We ran HSE06@PBE on orthorhombic ordered Sn0.75Ge0.25O2 in No. 47 and found that its calculated band gap is 2.53 eV.
We ran MACE-MPA-0 (machine-learned potential) on monoclinic RuNiSi2 in No. 4 (-3% axial strain in the [001] direction) and found that its energy relative to the unstrained cell is 7.194 meV/atom and its uniaxial stress, positive in tension is -6.447 GPa.
When Sc3In2N5 in C2/m is calculated with PET-OMat-S+D3(BJ) (machine-learned potential), the bulk modulus is 186 GPa.
We ran PBE on Hf3TiN4 in C2/m (-0.75% biaxial strain in the (010) plane) and found that its longest distance from Hf to its first shell of neighbours is 2.281 Å and its strain normal to the (010) plane is 0.519 %.
When trigonal TiO2 (titania) in No. 154 (-1.6% (0001) biaxial strain) is calculated with rev-vdW-DF2, the lowest optical phonon at the zone centre (negative if imaginary) is 56.06 cm⁻¹.
When B1 chromium mononitride is calculated with LDA (remark: not the ground state), the density of states within about 0.2 eV of the Fermi level is 0.874 states/eV per atom, the mean Fermi velocity is 3.399 10⁵ m/s, the spin polarisation near the Fermi level is 13.52 %, the shear modulus (Hill average) is 115.7 GPa, the Young's modulus (Hill average) is 312.4 GPa and the elastic constant C11 is 656.1 GPa. As measured, it has a Young's modulus of 400 GPa (298 K). As measured, CrN (Fm-3m) has a C11 of 540 GPa (film, X-ray diffraction strain analysis of a polycrystalline coating).
We ran rev-vdW-DF2 on orthorhombic ordered Cd0.25Hg0.75S0.75Te0.25 in No. 25 and found that its volume is 23.3 Å³/atom.
When rhombohedral ordered InSe0.5S0.5 in No. 160 is calculated with LDA, the lowest optical phonon at the zone centre (negative if imaginary) is 42.82 cm⁻¹.
When tetragonal ZnO (zinc(II) oxide) in No. 136 (under biaxial strain of +3% in the (001) plane, other dimensions fixed) is calculated with r2SCAN (remark: without LO-TO splitting), the highest zone-center phonon is 556 cm-1. In the lab, ZnO (P63mc) shows a highest zone-centre phonon of 552 cm⁻¹ (the silent B1 mode, at 10 K, by inelastic neutron scattering, on a single crystal).
When trigonal SnSi5 in No. 156 is calculated with GFN1-xTB (tight binding) (remark: without LO-TO splitting), the highest zone-center phonon is 467 cm-1.
We ran PBEsol+D3(BJ) on C15 RbBi2 (remark: doubtful: it includes the strain energy of another functional's geometry) and found that its formation energy is -0.34 eV/atom.
When rhombohedral RuCoSi4 in No. 166 is calculated with MACE-MPA-0 (machine-learned potential), the elastic constant C11 is 197.9 GPa, the elastic constant C12 is 142.5 GPa, the elastic constant C13 is 149.4 GPa, the elastic constant C33 is 218.6 GPa and the elastic constant C44 is 30.07 GPa.
When PbSi2 in P3m1 is calculated with LDA, the formation energy is 0.31 eV/atom.
We ran PBE on Ta3Si5 in Pmmm and found that its formation energy is -0.23 eV/atom.
We ran GFN1-xTB (tight binding) on monoclinic ordered Ge0.5Si2.5N4 in No. 6 and found that its electron effective mass is 0.89 m_e.
When monoclinic AuGaCl4 in No. 12 (at a pressure of 2 GPa) is calculated with PBE+D3(BJ) (remark: doubtful), the electron effective mass is 0.54 m_e.
When monoclinic Hg3S2Se in No. 5 (+1% (001) biaxial strain) is calculated with PBE+D3(BJ), the longest distance from S to its first shell of neighbours is 2.419 Å and the strain normal to the (001) plane is -0.682 %.
When cubic Li3WF6 in No. 225 is calculated with PBEsol, the volume is 12.2 Å³/atom.
We ran PBE on tetragonal BeFeNi2 in No. 123 (+2.25% (001) biaxial strain) and found that its volume is 10.3 Å³/atom.
When orthorhombic ordered Hf0.75Zr0.25Se2 in No. 38 is calculated with PBEsol, the volume is 23.0 Å³/atom.
We ran HSE06 on orthorhombic SrTiO3 (strontium titanium oxide) in No. 38 (-0.8% axial strain in the [100] direction) (remark: doubtful: the cell may not be fully relaxed) and found that its calculated smallest direct gap is 3.892 eV. When unstrained SrTiO3 (cubic perovskite, Pm-3m) is measured, the smallest direct gap is 3.77 eV (single crystal, 300 K, spectroscopic ellipsometry).
We ran PBE on tetragonal MnCoPt3Pd3 in No. 115 (fixed MnCoPt3Ni3 cell) and found that its calculated band gap is 0.00 eV.
We ran PET-OMat-S (machine-learned potential) on TiWZn6 in P4/mmm (+1% biaxial strain in the (001) plane) and found that its energy relative to the unstrained cell is 1.627 meV/atom and its mean in-plane stress, positive in tension is 1.761 GPa.
We ran rigid-ion Morse (force field) on BaSrTi2O6 in I4mm (+2.4% biaxial strain in the (001) plane, other dimensions held) (remark: doubtful) and found that its energy relative to the unstrained cell is 15.13 meV/atom and its mean in-plane stress, positive in tension is 7.592 GPa.